Calculated properties

[DD-r²SCANH] PrLuSe3 in Cmcm, on the r2SCAN+rVV10 structure (remark: 4f levels left out): computed energy band gap = 1.4 eV [experiment: optical gap = 1.56 eV (at an unstated temperature, by diffuse reflectance)]
[r²SCAN+D4] kesterite-type copper zinc germanium selenide: computed energy band gap = 0.3 eV [experiment: band gap = 1.38 eV (powder, diffuse reflectance)]